With MACE-MPA-0+D3(BJ) (machine-learned potential), we obtain for NbPO5 (P4/nmm) (started as P4/nmm) an atomic volume of 12.5 Å3/atom. Experiment gives NbPO5 (P4/n) a volume of 11.97 Å³/atom (298 K, diffraction).

With PBE, we obtain for V2W2Se3Te5 (P3m1, no. 156) (spin-polarized, FM) (remark: doubtful: it includes the strain energy of another functional's geometry) a heat of formation of -0.30 eV/atom.

With PBEsol, we obtain for PbSe2O5 (P2_1/c, no. 14) (uniaxially strained by -1.5% along [010]) an atomic volume of 15.3 Å3/atom. In the lab, unstrained PbSe2O5 (P21/c) shows a volume of 15.58 Å³/atom (295 K, diffraction).

With HSE06, we obtain for TlSr2AsI2 (P-6m2, no. 187) ((0001) in-plane biaxial strain of +1.5%) a calculated bandgap energy of 0.82 eV.

Calculations on MoTi (Cmme, no. 67) with PET-MAD-S 1.6 (machine-learned potential) yield an atomic volume of 16.2 Å3/atom.

Calculations on PtSb2 (P-3m1, no. 164) with r2SCAN yield a DOS within ~0.4 eV of E_F of 0.481 states/eV per atom.

With vdW-DF-cx, we obtain for CuCo (Cmmm, no. 65) (pressurized to 20 GPa) a calculated bandgap energy of 0.00 eV.

Calculations on PtPdHf2GeSi (Pmm2, no. 25) with PET-OMat-S (machine-learned potential) yield a heat of formation of -0.85 eV/atom.